DFT results

With TPSS, we obtain for B2 CoSi an electronic density of states near the Fermi level (within about 0.2 eV) of 0.725 states/eV per atom, a DOS spin polarization near E_F of -61.38 % and a largest on-site spin moment of 0.668 μ_B.
Calculations on ErFeB4 in Pbam with PBE yield a formation energy per atom of -0.64 eV atom⁻¹.
With LDA, we obtain for SnMo2VS8 in P-6m2 a total magnetic moment per atom of 0.00 Bohr magnetons per atom.
With revTPSS, we obtain for MnFeNi2 in Cmmm (+2.4% biaxial strain in the (100) plane) a total magnetic moment per atom of 0.00 Bohr magnetons per atom.
Calculations on Sc4AlGaN6 in P4/nmm with PET-OMAD-S (machine-learned potential) yield an average volume per atom of 10.5 Å^3/atom.
Calculations on orthorhombic ordered Hf0.5Zr0.5Se2 in Pmmn, orthorhombic with LDA yield a formation energy per atom of -1.09 eV atom⁻¹.
Calculations on tetragonal CaCoNiAs2 in I-4m2, tetragonal with r2SCAN yield an electronic density of states near the Fermi level (within about 0.2 eV) of 0.418 states/eV per atom, a DOS spin polarization near E_F of -21.06 % and a largest on-site spin moment of 1.284 μ_B.
Calculations on IrMn3N in Pm-3m with PBE (remark: doubtful) yield an average volume per atom of 10.6 Å^3/atom. Experiment gives it a volume of 11.98 Å³/atom (diffraction).
With PBE, we obtain for trigonal Mg3SSe2 in P3m1, trigonal an electron band mass of 0.21 m0.
With PBE, we obtain for orthorhombic Cs2TiPAs in Immm, orthorhombic a ρ of 2.733 g/cm^3, an avg. NN distance r_NN of 2.891 angstrom, a lattice parameter a of 4.845 angstrom, a unit-cell parameter b of 4.988 angstrom, a lattice parameter c of 21.09 angstrom and a mean bond length between the Ti site and its 4 nearest neighbours of 2.458 angstrom.
With LDA, we obtain for monoclinic Pt3PdGeSi3 in Pm, monoclinic an electronic density of states near the Fermi level (within about 0.2 eV) of 0.234 states/eV per atom.
With LDA, we obtain for WMoO6 in P4/n (+2.4% biaxial strain in the (001) plane) (remark: doubtful: the gap is so narrow that the bands may be crossed or inverted) a calculated E_g^dir of 0.132 eV.